First-principles data

Within PBEsol, NaLiSe (space group P4/nmm, No. 129) is found to have an electron effective mass of 0.25 m_e.
Within PBEsol, a nanosheet of molybdenum(IV) selenide (MoSe2) (biaxial in-plane strain ε = +1%) is found to have a lowest optical phonon at the zone centre (negative if imaginary) of 166.7 cm⁻¹.
Ge2BiGaS5 (space group P3m1) (at 6 GPa) was studied in LDA, where its volume equals 18.2 Å³/atom.
rock-salt cadmium(II) telluride (space group Fm-3m, No. 225) was studied in LDA, where its density of states within about 0.2 eV of the Fermi level equals 0.478 states/eV per atom and its mean Fermi velocity equals 5.569 10⁵ m/s.
Ni3Cu3Sn2 (space group R-3m, No. 166) (P = 10 GPa) was studied in PBEsol, where its volume equals 12.4 Å³/atom.
InGaP2 (space group P3m1, No. 156) (under uniaxial strain of -0.8% in the [0001] direction) was studied in PBE0@PBE, where its calculated band gap equals 2.11 eV. In experiments on unstrained Ga0.5In0.5P (alloy, F-43m), the band gap is 1.9 eV (298 K, direct, disordered, lattice-matched to GaAs, spectroscopic ellipsometry).
Within PBEsol, γ-Ge3N4 (space group Fd-3m) is found to have a calculated band gap of 2.12 eV.
Within PBEsol, CaMn2Se4 (space group Fd-3m, No. 227) (remark: doubtful: it includes the strain energy of another functional's geometry) is found to have a formation energy of -0.65 eV/atom.
Within vdW-DF-cx, K2NaCl3 (space group I4/mmm, No. 139) ((001) biaxial strain, ε∥ = -3%, ε⊥ = 0) is found to have an electron effective mass of 0.44 m_e.
LuIn2GaO6 (space group R3, No. 146) was studied in vdW-DF2 (remark: doubtful: it includes the strain energy of another functional's geometry), where its formation energy equals -2.31 eV/atom.
tetragonal strontium dicarbide (space group I4/mmm, No. 139) (under uniaxial strain of -1.5% in the [110] direction) was studied in PBEsol, where its volume equals 18.5 Å³/atom. Experiment gives unstrained SrC2 (I4/mmm) a volume of 19.09 Å³/atom (diffraction).
Within MACE-MPA-0 (machine-learned potential), AuScO2 (space group P63/mmc, No. 194) is found to have a formation energy of -2.32 eV/atom.
Within GFN1-xTB (tight binding), B20 cobalt monosilicide ((001) plane strained biaxially by -1.5%) is found to have a lowest optical phonon at the zone centre (negative if imaginary) of 163.8 cm⁻¹.
Within PBE+rVV10L, CdCl2-type cobalt dichloride (under uniaxial strain of -1.6% in the [11-20] direction) is found to have a magnetic moment of 1.00 μB/atom.
Within PBE, Ge2N2O (space group Cmc21, No. 36) ((001) biaxial strain, ε∥ = +1%, ε⊥ = 0) is found to have an energy relative to the unstrained cell of 1.736 meV/atom and a mean in-plane stress, positive in tension of 1.938 GPa.
Within HSE06@PBE, lead difluoride (PbF2) (space group Fm-3m, No. 225) ((111) plane strained biaxially by -3%) is found to have a calculated band gap of 5.61 eV. Experimentally, unstrained PbF2 (cubic, Fm-3m) has a band gap of 5.0 eV.